Calculated properties

compound; symmetry; system; functional; result; lab value
L12 PtMn3; -; +1.2% uniaxial strain along [110]; HSE06; "density of electronic states g(E) within roughly 0.2 eV on either side of the Fermi level 0.411 states/eV per atom; spin polarization P close to the Fermi level -33.67 %; highest spin moment of any atom 4.365 μB; strain energy 0.395 meV per atom; σ_uniaxial (tensile > 0) 0.729 GPa"; unstrained PtMn3 (cubic, Pm-3m): ordered moment = 3 μB (for Mn, 77 K)
Au2CaSi2; I4/mmm; -; OFR2; density of electronic states g(E) within roughly 0.2 eV on either side of the Fermi level 0.272 states/eV per atom; -
TaZrBa2O6; Fm-3m; -; PBEsol; "density of electronic states g(E) within roughly 0.2 eV on either side of the Fermi level 0.190 states/eV per atom; isotropic shear modulus μ (Hill approximation) 92.04 GPa; Hill-averaged Young's modulus 235.5 GPa; c11 350.4 GPa; c12 91.82 GPa; c44 73.12 GPa"; -
B2 VRu; Pm-3m; +2% biaxial strain in the (110) plane; r2SCAN+D3(BJ)-ATM; "density of electronic states g(E) within roughly 0.2 eV on either side of the Fermi level 1.595 states/eV per atom; mean Fermi velocity ⟨v_F⟩ 3.049 10⁵ m/s; strain energy 12.67 meV per atom; direction-averaged in-plane stress σ_ip (positive for tension) 7.219 GPa"; -
CdZnPtRh; Pmmm; -; BLYP; density of electronic states g(E) within roughly 0.2 eV on either side of the Fermi level 0.356 states/eV per atom; -
Al2NiCo2; R3m; -; r2SCAN; "density of electronic states g(E) within roughly 0.2 eV on either side of the Fermi level 0.797 states/eV per atom; spin polarization P close to the Fermi level -55.69 %; highest spin moment of any atom 1.538 μB"; -
AlB2-type chromium diboride; -; +1.5% shear strain between [1-100] and [11-20]; MS-B86bl; "density of electronic states g(E) within roughly 0.2 eV on either side of the Fermi level 0.441 states/eV per atom; mean Fermi velocity ⟨v_F⟩ 3.284 10⁵ m/s; spin polarization P close to the Fermi level 60.73 %; highest spin moment of any atom 1.996 μB; strain energy 1.267 meV per atom; shear stress τ 3.345 GPa"; unstrained CrB2 (hexagonal C32 (AlB2-type), P6/mmm): ordered moment = 0.5 μB (single crystal, for Cr, neutron scattering)
Sn2AgTe3; Immm; +3% uniaxial strain along [010]; HSE06; "density of electronic states g(E) within roughly 0.2 eV on either side of the Fermi level 0.357 states/eV per atom; strain energy 6.273 meV per atom; σ_uniaxial (tensile > 0) 2.250 GPa"; -
GaSb; Fm-3m; -; r2SCAN+rVV10; "density of electronic states g(E) within roughly 0.2 eV on either side of the Fermi level 0.547 states/eV per atom; mean Fermi velocity ⟨v_F⟩ 11.66 10⁵ m/s"; -
Y2RhPd; Fm-3m; -; optB88-vdW; "density of electronic states g(E) within roughly 0.2 eV on either side of the Fermi level 0.532 states/eV per atom; mean Fermi velocity ⟨v_F⟩ 6.371 10⁵ m/s"; -
Al2Co; Fm-3m; -; r2SCAN; "density of electronic states g(E) within roughly 0.2 eV on either side of the Fermi level 0.605 states/eV per atom; mean Fermi velocity ⟨v_F⟩ 5.864 10⁵ m/s"; -
InAg2PdCo; P3m1; +0.8% biaxial strain in the (0001) plane; r2SCAN; "density of electronic states g(E) within roughly 0.2 eV on either side of the Fermi level 0.496 states/eV per atom; spin polarization P close to the Fermi level -25.81 %; highest spin moment of any atom 2.097 μB; strain energy 1.154 meV per atom; direction-averaged in-plane stress σ_ip (positive for tension) 1.256 GPa"; -